h-BN, -3% uniaxial strain along [11-20]; GW (G0W0@PBEsol); calculated minimum direct band gap: 5.205 eV [observed: BN (hexagonal (layered), P63/mmc): smallest direct gap 6.42 eV (film, 300 K, photocurrent excitation spectroscopy)]
hexagonal Ni₂SbBr (space group #187), at 10 GPa; PBEsol; unit-cell edge length a: 3.774 Å; lattice parameter c: 5.094 Å; ρ_calc: 8.434 g/cm^3; ⟨dNN⟩: 2.521 Å; average distance from the Sb site to its 6 nearest neighbors: 2.518 Å
tetragonal HgGaSe₂ (mercury gallium selenide) (space group #121); PBE; ρ_calc: 6.877 g/cm^3; ⟨dNN⟩: 2.625 Å; unit-cell edge length a: 6.903 Å; lattice parameter c: 8.680 Å; Hg-site bond distance averaged over the first neighbor shell: 3.141 Å
trigonal MoVS₃Se (space group #156), -3.6% biaxial strain in the (0001) plane; LDA; magnetic moment: 0.00 μB/atom
trigonal Te₂MoO₉ (space group #164), at 9 GPa; PBEsol; me*: 0.27 m_0
cubic Li₂PdSb (lithium palladium antimonide) (space group #216); PBE; DOS within ~0.2 eV of EF: 0.309 states/eV per atom; average band velocity magnitude at EF: 8.151 10⁵ m/s
orthorhombic MgSiO₃ (space group #72); PBE; volume: 14.4 A^3/atom [observed: MgSiO3 (Pbca): volume 10.39 Å³/atom (diffraction)]
orthorhombic Ga₃PAsSb (space group #44), +2.4% uniaxial strain along [001], other dimensions held; HSE06@PBE; calculated E_gap: 0.82 eV
tetragonal ordered W₀.₅Mo₀.₅O₃ (space group #123); PET-OMAD-S (machine-learned potential); bulk modulus B0: 224 GPa
HfGe3O8 (space group Cmmm), -2.4% biaxial strain in the (001) plane; PBEsol; volume: 9.9 A^3/atom
tetragonal Cs₂InBiBrCl₅ (space group #107), -2.25% uniaxial strain along [001]; PBE; calculated E_gap: 1.26 eV
Fe3CoB4 (space group Pm); PET-OMat-S (machine-learned potential); ΔHf: -0.36 eV atom⁻¹
orthorhombic K₂CuSb (potassium copper antimonide) (space group #63), +2% biaxial strain in the (001) plane, other dimensions held; PBE0; calculated minimum direct band gap: 2.654 eV
tetragonal ordered Hf₀.₂Zr₀.₈O₂ (space group #87), +1.5% biaxial strain in the (001) plane, other dimensions held; PET-OMat-S+D3(BJ) (machine-learned potential); strain energy: 9.339 meV atom⁻¹; average in-plane stress (tensile positive): 8.904 GPa
monoclinic Cd₂Sc₂InGaO₈ (space group #12), -2% biaxial strain in the (010) plane; HSEsol; calculated minimum direct band gap: 3.266 eV
orthorhombic Ba₂Lu₂Mn₄O₁₁ (barium lutetium manganese oxide) (space group #65); r²SCAN; maximum atom-resolved spin moment: 3.720 μB
bcc Fe (space group Im-3m), +4.5% biaxial strain in the (111) plane; LDA; DOS within ~0.2 eV of EF: 0.873 states/eV per atom; average band velocity magnitude at EF: 4.157 10⁵ m/s; degree of spin polarisation around EF: 20.97 %; maximum atom-resolved spin moment: 2.317 μB; strain energy: 54.84 meV atom⁻¹; average in-plane stress (tensile positive): 17.54 GPa [observed: unstrained Fe (α, Im-3m): ordered moment 2.175 μB (for Fe, 300 K, spin moment)]
cubic ordered Al₀.₂₅In₀.₇₅N (space group #221); PBE; ρ_calc: 7.343 g/cm^3; ⟨dNN⟩: 2.295 Å; unit-cell edge length a: 4.589 Å; average distance from the Al site to its 6 nearest neighbors: 2.295 Å
tetragonal intermetallic NbCo₂Pt (space group #123); SevenNet-0 (machine-learned potential); C44: 43.11 GPa; Poisson's ratio (Voigt–Reuss–Hill average): 0.378; polycrystalline longitudinal sound velocity: 4.628 km/s; vt (polycrystal): 2.053 km/s; Debye temperature (elastic): 288.9 K
CoCu (space group P2/m); vdW-DF-C09; magnetic moment: 0.75 μB/atom
α-SnO (space group #129); optB88-vdW (remark: doubtful: the pseudopotential, basis or grid may have caused an error; without LO-TO splitting); highest-frequency Γ mode without LO–TO splitting: 426 cm⁻¹
monoclinic Si₂CGe (space group #8), +3.6% shear strain between [010] and [001]; PBEsol; ⟨dNN⟩: 2.023 Å; d_min(C–first shell): 1.903 Å; longest C bond length in the first coordination shell: 2.001 Å
YGaN2 (space group P-4m2), on the lattice of InGaN2; PBEsol; calculated minimum direct band gap: 1.856 eV
SnGe7 (space group P3m1), +1.5% biaxial strain in the (0001) plane; GFN1-xTB (tight binding); strain energy: 3.781 meV atom⁻¹; average in-plane stress (tensile positive): 1.625 GPa